K3AgCO3 in P63/mmc; r2SCAN; mean atomic volume: 26.7 Å^3/atom
TaON in Pca21; rev-vdW-DF2; mean atomic volume: 10.5 Å^3/atom [lab value: TaON (P21/c): volume 10.66 Å³/atom (diffraction)]
CuCr2P2N5 in Cmc21; r2SCAN+rVV10; mean atomic volume: 10.1 Å^3/atom
Mg4Ga2SiB2 in P-6m2; r2SCAN; mean atomic volume: 15.6 Å^3/atom
LiCaFeAs2 in Cccm; r2SCAN; mean atomic volume: 19.2 Å^3/atom
CdZnO2 in P-4m2; HSE06; mean atomic volume: 14.0 Å^3/atom
Cu3Ge15O26 in Pm; PBEsol; mean atomic volume: 10.3 Å^3/atom
ordered Ta1.25Nb0.75O3 in P1; HSE06; mean atomic volume: 13.6 Å^3/atom
CrVO2(OH)2 in P21/c; r2SCAN+rVV10; mean atomic volume: 7.8 Å^3/atom
AgAl3Sb2Te2 in Pmc21; r2SCAN+rVV10; mean atomic volume: 29.7 Å^3/atom
W2Si3As3SeS3 in R3; r2SCAN+D4; mean atomic volume: 21.6 Å^3/atom
Cu5V2O8 in P-1; r2SCANh; mean atomic volume: 12.6 Å^3/atom
ZnGa4Se5 in P3m1; HSE06+D3; mean atomic volume: 23.3 Å^3/atom
TaMoCN in Cm; r2SCAN; mean atomic volume: 10.6 Å^3/atom
CdBe5Se6 in P31m; HSE06; mean atomic volume: 18.7 Å^3/atom
NaGaSnP2 in R3m; HSE06; mean atomic volume: 23.1 Å^3/atom
Tl5TiF9 in Pmc21; r2SCAN; mean atomic volume: 19.2 Å^3/atom
Sn4Sb3 in R-3m; r2SCAN; mean atomic volume: 29.7 Å^3/atom
ErCo2B2C in I4/mmm; r2SCAN; mean atomic volume: 10.6 Å^3/atom
GaSiCN in R3m; r2SCANh; mean atomic volume: 10.7 Å^3/atom
CaCoN in P42/mmc; r2SCAN; mean atomic volume: 14.9 Å^3/atom
Ca2SnGeTe4 in Pm; r2SCAN+rVV10; mean atomic volume: 31.3 Å^3/atom
BN in Imm2; r2SCAN; mean atomic volume: 10.6 Å^3/atom [lab value: BN (F-43m): volume 5.91 Å³/atom (diffraction)]
RbFeO2 in P212121; r2SCAN+U; mean atomic volume: 16.9 Å^3/atom [lab value: RbFeO2 (Pbca): volume 16.86 Å³/atom (298 K, diffraction)]